Calculated properties

Mg$_{2}$TiGeO$_{6}$ in R3, +0.5% biaxial strain in the (0001) plane / MACE-MPA-0 (machine-learned potential) / energy difference ΔE with respect to the unstrained lattice 0.648 meV per atom / avg. in-plane stress (+ = tension) 1.975 GPa
alpha-BeCl2 in Ibam, +2% biaxial strain in the (100) plane / r2SCAN+D3(BJ) / hole effective mass (harmonic mean over directions) 2.892 mₑ / energy difference ΔE with respect to the unstrained lattice 2.496 meV per atom / avg. in-plane stress (+ = tension) 0.898 GPa
MoB-type WB / DFT-r2SCAN / mean atomic volume 10 Å³ per atom [experiment: volume 10.27 Å³/atom (diffraction)]
ordered ZnGe$_{0.5}$Si$_{0.5}$N$_{2}$ in Pc, -1% uniaxial strain along [001] / DFT (LDA) / hole effective mass (harmonic mean over directions) 1.088 mₑ
ordered HfW$_{0.5}$Mo$_{1.5}$N$_{3}$ in P3m1, at 4.5 GPa / DFT-r2SCAN / mean atomic volume 10 Å³ per atom
Ga$_{4}$NP$_{3}$ in R3m / PET-MAD-S 1.6 (machine-learned potential) / formation energy from the elements -0.4 eV atom⁻¹
GaAlO$_{3}$ in Cm / RPBE / calculated bandgap 3.4 eV [experiment: GaAlO3 (alloy, R-3c): band gap 6.45 eV (film, XPS energy-loss onset)]
Sn$_{4}$Ge$_{7}$Si in P3m1, +1.6% biaxial strain in the (0001) plane, other dimensions held / PET-OMAD-S (machine-learned potential) / energy difference ΔE with respect to the unstrained lattice 4.984 meV per atom / avg. in-plane stress (+ = tension) 1.839 GPa
ordered Si$_{0.5}$Sn$_{0.5}$ in P6$_{3}$mc / DFT-r2SCAN / mean atomic volume 27 Å³ per atom
Ga3ScO6 in Cm, -2.4% biaxial strain in the (001) plane / DFT-PBE / electron effective mass 0.30 mₑ
EuWC$_{2}$ in Pnma / PBE+U / formation energy from the elements 0.1 eV atom⁻¹
RuIr$_{2}$NbO$_{8}$ in Cmm2, -0.8% uniaxial strain along [001] / vdW-DF-cx / density of states within about 0.4 eV of the Fermi energy 0.443 states/eV per atom / maximum local spin moment 0.000 μB
GdLaO$_{3}$ in P3m1 / WC / magnetic moment per atom 1.4 μB per atom
HfZn$_{2}$Ga in P4/mmm / DFT-PBEsol / density of states within about 0.2 eV of the Fermi energy 0.279 states/eV per atom / avg. Fermi velocity v$_{F}$ 7.230 10⁵ m/s / polycrystalline shear modulus in the Voigt-Reuss-Hill approximation 74.78 GPa / VRH Young's modulus 185.4 GPa / stiffness matrix element C11 204.8 GPa / stiffness matrix element C12 86.01 GPa
ordered ZnGa$_{0.5}$Al$_{1.5}$O$_{4}$ in Cm / SevenNet-0 (machine-learned potential) / bulk modulus B$_{0}$ 176 GPa
HfSn$_{3}$S$_{3}$Se$_{5}$ in Pm / DFT-PBE (remark: doubtful: it includes the strain energy of another functional's geometry) / formation energy from the elements -0.6 eV atom⁻¹